Simulation summary

compound; space group; case; measured; theory; remark; result
LaCsSi4; #47; -; -; DFT (PBE); -; average DOS within approximately ±0.2 eV of the Fermi level 0.296 states/eV per atom
VInP2Br2; #187; under biaxial strain of +0.5% in the (0001) plane; -; DFT-LDA; -; "average DOS within approximately ±0.2 eV of the Fermi level 0.579 states/eV per atom; ΔE vs. the undeformed cell 0.457 meV per atom; direction-averaged in-plane stress σ_ip (positive for tension) 0.655 GPa"
rhombohedral Sb; #166; under biaxial strain of +1% in the (0001) plane; -; r2SCAN+D3(BJ); doubtful; average DOS within approximately ±0.2 eV of the Fermi level 0.080 states/eV per atom
Ge2SbGaTe5; #156; under biaxial strain of -0.8% in the (0001) plane; -; DFT (PBE); -; average DOS within approximately ±0.2 eV of the Fermi level 0.302 states/eV per atom
AgHfGe; #189; under 2 GPa pressure; -; DFT (PBEsol); -; average DOS within approximately ±0.2 eV of the Fermi level 0.615 states/eV per atom
PbTiCSn; P3m1; -; -; DFT (PBEsol); -; average DOS within approximately ±0.2 eV of the Fermi level 0.608 states/eV per atom
Pd3Pb2As; #166; -; -; DFT (PBE); -; average DOS within approximately ±0.2 eV of the Fermi level 0.355 states/eV per atom
VBiSe4; #187; -; -; LAK; -; "average DOS within approximately ±0.2 eV of the Fermi level 0.419 states/eV per atom; spin polarization P close to the Fermi level 21.67 %; maximum spin magnetic moment on a single atom 1.284 Bohr magnetons"
FeTe2; #194; -; -; rev-vdW-DF2; -; "average DOS within approximately ±0.2 eV of the Fermi level 0.790 states/eV per atom; spin polarization P close to the Fermi level -27.87 %; maximum spin magnetic moment on a single atom 1.703 Bohr magnetons; energy per atom referenced to the Pnnm structure 180.7 meV per atom"
VMoCo2Sb4; #187; -; -; PW91; -; average DOS within approximately ±0.2 eV of the Fermi level 0.775 states/eV per atom
bcc Fe; #229; -; ordered moment = 2.18 μB (for Fe, net of 3d and 4s parts, neutron diffraction); r2SCAN meta-GGA; -; "average DOS within approximately ±0.2 eV of the Fermi level 0.750 states/eV per atom; Fermi velocity averaged over the Fermi surface 4.411 10⁵ m/s; spin polarization P close to the Fermi level -67.64 %; maximum spin magnetic moment on a single atom 2.695 Bohr magnetons"
BiRu3Hf3AsP; #174; under 10 GPa pressure; -; DFT-LDA; -; average DOS within approximately ±0.2 eV of the Fermi level 0.440 states/eV per atom
GaCuO2; #36; -; -; DFT (PBE); -; average DOS within approximately ±0.2 eV of the Fermi level 0.380 states/eV per atom
FeI2; -; two-dimensional crystal, ε_biax = -2.4% in plane; -; PW91; -; "average DOS within approximately ±0.2 eV of the Fermi level 0.986 states/eV per atom; spin polarization P close to the Fermi level -98.59 %; maximum spin magnetic moment on a single atom 3.292 Bohr magnetons; ΔE vs. the undeformed cell 8.204 meV per atom; avg. in-plane σ_2D (tension > 0) -1.144 N/m"
Cu2PF; P-4m2; -; -; r2SCAN meta-GGA; -; "average DOS within approximately ±0.2 eV of the Fermi level 0.218 states/eV per atom; Fermi velocity averaged over the Fermi surface 7.272 10⁵ m/s"
1T-PdTe2; -; -; plasma energy = 4.5 eV (roughly, in the basal plane, at a low temperature, from the optical conductivity's spectral weight, on a single crystal), plasma energy = 4.5 eV (in the basal plane, 10 K, infrared reflectivity); DFT (PBE); -; "average DOS within approximately ±0.2 eV of the Fermi level 0.491 states/eV per atom; Fermi velocity averaged over the Fermi surface 6.348 10⁵ m/s; direction-averaged Drude plasma frequency 5.345 eV; Drude plasma frequency for light polarized in the basal plane 5.522 eV; unscreened plasma frequency along c 4.973 eV; direction-averaged ρλ 13.81 10⁻¹⁶ Ω m²"